First-principles data

* Tl2LaBr5 (Pnma): HSE06 computed band gap 4.0 eV
* Li2ZrN2 (P-3m1): HSE06 computed band gap 2.8 eV
* Th2Si3 (Imm2): the RPA on the volume (on r2SCAN's orbitals) volume by the RPA 23.01 Å³ per atom
* SnSe3 (P21/m): r2SCAN+rVV10 magnetic moment 0.0 μB/atom
* Zr2Fe3Si (P63/mmc): r2SCAN+DMFT at 600 K with a fixed double counting, paramagnetic paramagnet's gap by DMFT 0.0 eV
* LuP3O9 (Cc): HSE06 computed band gap 7.7 eV
* LiBeAsO4 (I-4): r²SCAN shear modulus 51 GPa, Young's modulus 124 GPa
* La2GdO3 (Immm): r²SCAN density 8.26 g/cm³, energy above competing phases 67 meV/atom, cohesive energy 6.42 eV/atom, states at Fermi level 0.49 per eV per atom
* Bi2Mg4O9 (P-3c1): G0W0 with the Bethe-Salpeter equation (from r2SCAN) computed optical gap by G0W0 and the Bethe-Salpeter equation 3.29 eV, energy of the lowest direct exciton by G0W0 and the Bethe-Salpeter equation 3.32 eV, computed binding energy of the exciton that the optical gap counts 0.29 eV
* Sc2Ni2Sn (Cmmm): r²SCAN formation energy -0.6 eV/atom
* GdGaSn2 (110) surface (P4/mmm): r²SCAN surface energy 0.7 J/m2
* Ag3V4O12 (C2): r2SCAN+U volume 14 Å³/atom
* Au2Bi (Fd-3m): the RPA on the volume (on r2SCAN's orbitals) volume by the RPA 21.05 Å³ per atom [expt.: volume = 20.87 Å³/atom (diffraction)]
* ZrTa3C4 (R-3m), double counting: fixed, bands: r2scan, kelvin: 600: r2SCAN+DMFT at 600 K with a fixed double counting, paramagnetic paramagnet's gap by DMFT 0.0 eV, mass enhancement by DMFT 1.03, electronic heat capacity coefficient γ by DMFT, per formula unit 5.1 mJ/(mol K²), paramagnet's largest lasting local moment along one axis by DMFT 0.07 μB, largest instantaneous local moment along one axis by DMFT 1.60 μB
* defect chalcopyrite ZnAl2Te4: HSE06 computed band gap 2.5 eV
* ZrNi4As2 (P42/mnm): r²SCAN formation energy -0.6 eV/atom
* SrSn3Te4 (P4/mmm): r2SCAN+rVV10 shear modulus 20 GPa, Young's modulus 51 GPa
* BiScO3 (R3c): AFQMC on cohesion (against r2SCAN) correction by AFQMC to the cohesive energy 0.01 eV per atom
* HfFe3B2 (P6/mmm): r2SCAN with spin-orbit coupling in second variation orbital moment of the most magnetic atom in r2SCAN 0.050 μB
* Ti3VGa2N2 (P3m1): r²SCAN formation energy -1.2 eV/atom
* Zn3Ga2Te6 (C2): r²SCAN shear modulus 23 GPa, Young's modulus 57 GPa
* Ca4IrO6 (R-3c): r²SCAN (remark: the magnetic order is undecided) magnetic moment 0.1 μB/atom
* Ag2CuVTe4 (P-42m): an optimally tuned hybrid with spin-orbit coupling computed band gap 1.0 eV
* Ba4Bi2O (I4/mmm): HSE06 computed least direct gap 1.05 eV
* Tl2HfS3 (P21/m): r²SCAN volume 26 Å³/atom
* C15b ZrCu5: the RPA on the volume (on r2SCAN's orbitals) volume by the RPA 13.34 Å³ per atom
* Y3Ni2Si2 (111) surface (Pbcm): r²SCAN surface energy 1.4 J/m2
* HfN (P63/mmc): r²SCAN volume 12 Å³/atom [expt.: HfN (Fm-3m): volume = 11.53 Å³/atom (diffraction)]
* LiAg2Cl3 (Cmc21): r²SCAN density 3.75 g/cm³, energy above competing phases 30 meV/atom, cohesive energy 2.96 eV/atom
* SrPd3O6 (Cmmm): r²SCAN formation energy -1.1 eV/atom
* Sn5Se7 (C2/m): r2SCAN+rVV10 volume 27 Å³/atom
* Hf3WN4 (Pm-3m), without spin polarization: r²SCAN formation energy -1.4 eV/atom